Calculated properties

## orthorhombic B₂PAs (Pmc2₁)
DFT (PBEsol) results
volume: 12.5 Å3/atom

## cubic TiPbF₆ (Fm-3m), uniaxially strained by +3% along [001]
DFT (PBEsol) results
volume: 20.5 Å3/atom

## tetragonal TlCs₄Cl₅ (I4), uniaxially strained by -1.2% along [100]
DFT (PBEsol) results
volume: 39.0 Å3/atom

## tetragonal HgCd₄SeTe₄ (I-4), uniaxially strained by +2.4% along [110]
DFT (PBEsol) results
volume: 33.1 Å3/atom

## orthorhombic CuIrHf (Cmcm)
hybrid DFT (HSE06) results
volume: 16.2 Å3/atom

## rhombohedral CdCa₂SeO₆ (R-3)
DFT (r2SCAN) results
volume: 12.0 Å3/atom

## tetragonal InB₂N₂P (I-4m2)
DFT (LDA) results
volume: 10.4 Å3/atom

## monoclinic Mg₃CaH₄As₄ (P2)
MACE-MPA-0 (machine-learned potential) results
volume: 18.9 Å3/atom

## tetragonal BePb₃N₂O (P4/mmm)
DFT (r2SCAN) results
volume: 17.0 Å3/atom

## zinc-blende SrO
DFT (PBEsol) results
remark: doubtful: two programs disagree under PBEsol
volume: 21.4 Å3/atom
lab value: SrO (Fm-3m): volume = 14.99 Å³/atom (diffraction)

## BaIrNiCu (R3m), -0.8% biaxial strain in the (0001) plane
PET-OMat-S (machine-learned potential) results
volume: 21.1 Å3/atom

## Ba3HfTi2O9 (P-3m1)
LDA+U results
volume: 12.8 Å3/atom

## rhombohedral Pt₃Y₂Si (R-3m)
DFT (r2SCAN) results
volume: 18.0 Å3/atom

## orthorhombic ZnMgO₂ (Pmmn), (100)-plane biaxial strain: -0.75%
DFT (PBEsol) results
volume: 9.4 Å3/atom

## Ac4Se3STe2 (Cm), +1% uniaxial strain along [010]
PET-MAD-S 1.6 (machine-learned potential) results
volume: 35.7 Å3/atom

## monoclinic Sn₂SrSbAs (C2/m)
r2SCAN+rVV10 results
volume: 29.9 Å3/atom

## Cs2TiBr5I (I4mm), +0.5% biaxial strain in the (110) plane
DFT (r2SCAN) results
volume: 37.1 Å3/atom

## tetragonal AlLiO₂ (I-42d)
DFT (r2SCAN) results
volume: 10.1 Å3/atom
lab value: AlLiO2 (P41212): volume = 10.52 Å³/atom (diffraction)

## AgPbF6 (P-1)
DFT (r2SCAN) results
remark: doubtful: it relaxed to a cell whose proportions differ from the given one's by over 8%
volume: 15.5 Å3/atom

## monoclinic Au₂Pt (C2/m)
HSEsol results
volume: 16.2 Å3/atom

## CGe2Si2 (Imm2)
PET-OMAD-S (machine-learned potential) results
volume: 16.7 Å3/atom

## cubic Au₄PdSr (F-43m)
HISS+SOC results
volume: 20.0 Å3/atom

## Ag2Al2STe3 (C2), at 1.5 GPa
DFT (LDA) results
volume: 26.0 Å3/atom

## tetragonal ZnAgPt₂ (P4/mmm)
rMS-RPBEl results
volume: 15.0 Å3/atom

## monoclinic SnMgPb₂Se₄ (P2/m), uniaxially strained by +2.25% along [010]
DFT (r2SCAN) results
volume: 27.0 Å3/atom

## MgSnZn2Te4 (C2/m)
hybrid DFT (HSE06) results
volume: 26.2 Å3/atom

## tetragonal Pt₃Ti₅ (P-4m2)
hybrid DFT (HSE06) results
volume: 15.5 Å3/atom

## tetragonal Al₂ScSi (I4/mmm)
SevenNet-l3i5 (machine-learned potential) results
volume: 16.8 Å3/atom

## trigonal Zn₂CdBe₃Se₆ (P3m1)
DFT (LDA) results
volume: 19.8 Å3/atom

## Na3AgAu2C6 (C2/m)
DFT (PBEsol) results
volume: 18.0 Å3/atom

## cubic BiCu₃S₄ (P-43m)
PET-OMAD-S (machine-learned potential) results
volume: 19.7 Å3/atom

## tetragonal Au₂RhZr (P4/mmm)
DFT (r2SCAN) results
volume: 17.2 Å3/atom